Calculated properties

Within HSE06 hybrid DFT, Ba3As2P4N8O6 (P-1) (-1.2% uniaxial strain along [001]) is found to have a calculated band gap of 5.4 eV. In experiments on LiInTe2 (chalcopyrite, I-42d), the band gap is 1.46 eV. lithium indium ditelluride (P-3m1) was studied in SOGGA11-X, where its calculated band gap equals 2.3 eV. Within evGW0@r2SCAN, Sc2InGa3N6 (Pm) is found to have a calculated band gap of 1.4 eV. Br2ClF4IK4 (Amm2) was studied in r2SCAN+SOC, where its calculated band gap equals 2.0 eV. Within HSE06 hybrid DFT, Ca2CdO6Se (R-3) is found to have a calculated band gap of 3.3 eV. CaMgSe2 (R-3m) was studied in MS2, where its calculated band gap equals 2.9 eV. Within r2SCAN+SOC, AsAuSi (R3m) (+1.5% uniaxial strain along [11-20]) is found to have a calculated band gap of 0.8 eV. As measured, ZnO2 (Pa-3) has a band gap of 4.5 eV (nanostructure, optical measurement). Within DFT (PBEsol), ZnO2 (Pa-3) (+0.5% biaxial strain in the (110) plane) is found to have a calculated band gap of 2.2 eV. Within HSE06 hybrid DFT, As4Cd3P4Zn (P1) is found to have a calculated band gap of 1.2 eV. As measured, unstrained Sb2S3 (stibnite, Pnma) has a band gap of 1.72 eV. antimony(III) sulfide (P21/c) (+0.8% biaxial strain in the (010) plane) was studied in HSE06+D3(BJ), where its calculated band gap equals 2.3 eV. Within HSE06 hybrid DFT, Ag3NaS4Sr2 (Cm) is found to have a calculated band gap of 2.2 eV. As2Li3Y (P-3m1) was studied in mBEEF, where its calculated band gap equals 0.5 eV. Within HSE06 hybrid DFT, Ge2TaTi2V (P-4m2) (on the lattice of Ti2ZrVGe2) is found to have a calculated band gap of 0.0 eV. K3Nb2O8Sc (P-3m1) was studied in DFT (PBEsol), where its calculated band gap equals 3.9 eV. Within vdW-DF3-opt1, GaIn3Sb3As (Pmm2) is found to have a calculated band gap of 0.0 eV. Within HISS+SOC, Bi3O2SbSe4 (Cm) is found to have a calculated band gap of 0.9 eV. Within HSE06 hybrid DFT, B6YZr2 (P6/mmm) is found to have a calculated band gap of 0.0 eV. Ir3Li3Si2SnTi3 (Imm2) was studied in r2SCAN meta-GGA, where its calculated band gap equals 1.2 eV. Measurements on BN (F-43m) find a band gap of 6.0 eV (cubic (zincblende), indirect). zinc-blende boron nitride was studied in HSE06 hybrid DFT, where its calculated band gap equals 5.8 eV. Within HSE06 hybrid DFT, AsCl6K2Tl (R3) is found to have a calculated band gap of 3.0 eV. Ag4CuIr (I422) (on the lattice of Mg4IrCu) was studied in HSE12s, where its calculated band gap equals 0.0 eV. AgCl4Li3 (R3m) (+2% biaxial strain in the (0001) plane, other dimensions held) was studied in evGW@r2SCAN, where its calculated band gap equals 6.0 eV. Within B1WC, OsPSb (Pmn21) (on the lattice of OsAsSb) is found to have a calculated band gap of 1.1 eV. AgMgZn (I4mm) was studied in HISS, where its calculated band gap equals 0.0 eV.